Within DFT-r2SCAN, Rb2BiInF6 [C2/m] is found to have a calculated band gap of 1.42 eV.
Within DFT-r2SCAN, tetragonal UCo2B2 [I4/mmm] is found to have a calculated band gap of 0.00 eV.
Ba4Zr3TiO12 [Im-3m] was studied in DFT-HSE06, where its calculated band gap equals 4.17 eV.
tetragonal Cu2MgSnSe4 [I-42m] was studied in HSEsol, where its calculated band gap equals 1.04 eV.
Within DFT-HSE06, cubic Tl3VSe4 [I-43m] is found to have a calculated band gap of 2.30 eV.
monoclinic Rb4LiAgO4 [C2/m] was studied in DFT-HSE06, where its calculated band gap equals 2.76 eV.
trigonal Bi2Sn2Te5 [P-3m1] was studied in DFT-HSE06, where its calculated band gap equals 0.80 eV.
Within DFT-r2SCAN, 6H-CaAlSi [P6_3/mmc] is found to have a calculated band gap of 0.00 eV. Measurements on it find a band gap of 0 eV (a metal, no gap).
rhombohedral Tc3S2Br5 [R3] was studied in DFT-HSE06, where its calculated band gap equals 1.95 eV.
Sc2MnCo3 [R-3m] was studied in DFT-r2SCAN, where its calculated band gap equals 0.00 eV.
monoclinic Bi2InGaO6 [Pm] was studied in DFT-HSE06, where its calculated band gap equals 3.38 eV.
tetragonal LaFeSiH [P4/nmm] was studied in DFT-r2SCAN, where its calculated band gap equals 0.00 eV. In the lab, it shows a band gap of 0 eV (ZrCuSiAs type, a metal, no gap).
tetragonal AuUSe [P4/nmm] was studied in DFT-PBE, where its calculated band gap equals 0.00 eV.
Sc2Hf5O13 [P1] was studied in an optimally tuned hybrid with spin-orbit coupling, where its calculated band gap equals 6.73 eV.
Within DFT-HSE06, β-Rb2C2O4 is found to have a calculated band gap of 4.69 eV.
Within DFT-r2SCAN, orthorhombic AcCdInO4 [Pnnm] is found to have a calculated band gap of 1.57 eV.